First-principles data

* HfPo in Fm-3m: PBEsol density of states within about 0.2 eV of the Fermi level 1.054 states/eV per atom, energy relative to the NiAs type structure 450.4 meV/atom
* AuNi4In in Cmmm, No. 65: HSEsol (remark: doubtful: it relaxed to a cell whose proportions differ from the given one's by over 8%) density of states within about 0.2 eV of the Fermi level 0.547 states/eV per atom
* GaSe in Fm-3m, No. 225: PBEsol density of states within about 0.2 eV of the Fermi level 0.397 states/eV per atom, mean Fermi velocity 10.29 10⁵ m/s
* Zr6GaP2 in P-62m, No. 189, (0001) plane strained biaxially by -1.5%: HSE06 density of states within about 0.2 eV of the Fermi level 0.226 states/eV per atom, energy relative to the unstrained cell 7.215 meV/atom, mean in-plane stress, positive in tension -4.097 GPa
* SnTaMoS6 in P3m1, No. 156, pressurized to 4.5 GPa: M06-SX density of states within about 0.2 eV of the Fermi level 0.172 states/eV per atom
* Bi2RuAlO6 in R-3, No. 148, (0001) plane strained biaxially by +0.5%: r2SCAN density of states within about 0.2 eV of the Fermi level 0.418 states/eV per atom, spin polarisation near the Fermi level -99.94 %, largest spin moment on one atom 0.753 μB, energy relative to the unstrained cell 0.636 meV/atom, mean in-plane stress, positive in tension 1.997 GPa
* D019 Fe3Sn in P63/mmc: r2SCAN density of states within about 0.2 eV of the Fermi level 0.540 states/eV per atom, spin polarisation near the Fermi level -32.24 %, largest spin moment on one atom 2.747 μB; vs measured: ordered moment 2.2 μB (for Fe, saturation magnetisation)
* KSc2Br6 in P-31m, No. 162: LDA density of states within about 0.2 eV of the Fermi level 1.118 states/eV per atom